First-principles data

tetragonal Sr4Cl3FAt4 (I-42m, no. 121); PET-MAD-S 1.6+D3(BJ) (machine-learned potential) (remark: without LO-TO splitting); highest phonon wavenumber at q = 0 (without LO–TO splitting): 230 cm⁻¹
rhombohedral AuBiS2 (R-3m, no. 166); PET-OMAD-S (machine-learned potential) (remark: without LO-TO splitting); highest phonon wavenumber at q = 0 (without LO–TO splitting): 394 cm⁻¹
half-Heusler TiPtGe (F-43m), at 3 GPa; r²SCAN (remark: without LO-TO splitting); highest phonon wavenumber at q = 0 (without LO–TO splitting): 258 cm⁻¹
trigonal bismuth sulfide chloride (BiSCl) (P3m1, no. 156); LDA (remark: without LO-TO splitting); highest phonon wavenumber at q = 0 (without LO–TO splitting): 272 cm⁻¹
rhombohedral magnesium selenide (MgSe) (R3m, no. 160); PET-OMAD-S (machine-learned potential) (remark: without LO-TO splitting); highest phonon wavenumber at q = 0 (without LO–TO splitting): 297 cm⁻¹
cubic TaNb6Au (Pm-3, no. 200); MACE-MPA-0 (machine-learned potential) (remark: without LO-TO splitting); highest phonon wavenumber at q = 0 (without LO–TO splitting): 188 cm⁻¹
CaNi3ZnAl (P2/m); GGA-PBEsol (remark: without LO-TO splitting); highest phonon wavenumber at q = 0 (without LO–TO splitting): 370 cm⁻¹
Heusler FeCo2Ge (Fm-3m, no. 225), uniaxial strain ∥ [111]: -0.8%; MACE-MPA-0 (machine-learned potential) (remark: without LO-TO splitting); highest phonon wavenumber at q = 0 (without LO–TO splitting): 228 cm⁻¹
monoclinic V5Ni (P2/m, no. 10), biaxially strained by +1.5% in the (001) plane; r²SCAN (remark: without LO-TO splitting); highest phonon wavenumber at q = 0 (without LO–TO splitting): 300 cm⁻¹
tetragonal PdAuZn (I4mm, no. 107); HSE (remark: without LO-TO splitting); highest phonon wavenumber at q = 0 (without LO–TO splitting): 184 cm⁻¹
ZnGa2SiO6 (P-3m1); r2SCAN+D3(BJ) (remark: without LO-TO splitting); highest phonon wavenumber at q = 0 (without LO–TO splitting): 843 cm⁻¹
CaAuP (P63/mmc); HSE (remark: without LO-TO splitting); highest phonon wavenumber at q = 0 (without LO–TO splitting): 235 cm⁻¹
ScInAl2N4 (P-4m2), at 10 GPa; r²SCAN (remark: without LO-TO splitting); highest phonon wavenumber at q = 0 (without LO–TO splitting): 799 cm⁻¹
hexagonal MnCuGa (P63/mmc, no. 194), +2.4% (11-20) biaxial strain, out-of-plane dimension fixed; SevenNet-l3i5 (machine-learned potential) (remark: without LO-TO splitting); highest phonon wavenumber at q = 0 (without LO–TO splitting): 228 cm⁻¹
tetragonal B2NP (P-4m2, no. 115); GFN1-xTB (tight binding) (remark: without LO-TO splitting); highest phonon wavenumber at q = 0 (without LO–TO splitting): 909 cm⁻¹
TiSiC2 (P3m1); N12 (remark: without LO-TO splitting); highest phonon wavenumber at q = 0 (without LO–TO splitting): 736 cm⁻¹
monoclinic ZrNbW2C2 (Pm, no. 6); GGA-PBEsol (remark: without LO-TO splitting); highest phonon wavenumber at q = 0 (without LO–TO splitting): 683 cm⁻¹
cubic Ge6SiO8 (F-43m, no. 216), keeping the Sn6SiO8 lattice; GGA-PBEsol (remark: without LO-TO splitting); highest phonon wavenumber at q = 0 (without LO–TO splitting): 757 cm⁻¹
PbCd3S4 (Cm), +3% biaxial strain in the (100) plane, other dimensions held; r²SCAN (remark: without LO-TO splitting); highest phonon wavenumber at q = 0 (without LO–TO splitting): 289 cm⁻¹
tetragonal Sr2Ag2MgO2Se2 (I4/mmm, no. 139); r²SCAN (remark: without LO-TO splitting); highest phonon wavenumber at q = 0 (without LO–TO splitting): 502 cm⁻¹
ZrTiTe4 (P2/m); r2SCAN+D3(BJ) (remark: without LO-TO splitting); highest phonon wavenumber at q = 0 (without LO–TO splitting): 250 cm⁻¹
cubic VCoSi (F-43m, no. 216); LDA (remark: without LO-TO splitting); highest phonon wavenumber at q = 0 (without LO–TO splitting): 380 cm⁻¹
tetragonal LaV2Si2C (P4/mmm, no. 123); GGA-PBEsol (remark: without LO-TO splitting); highest phonon wavenumber at q = 0 (without LO–TO splitting): 621 cm⁻¹
rhombohedral Sb2Te3 (R-3m); LDA (remark: without LO-TO splitting); highest phonon wavenumber at q = 0 (without LO–TO splitting): 168 cm⁻¹ [experiment: highest zone-centre phonon = 165 cm⁻¹ (rhombohedral, Raman spectroscopy)]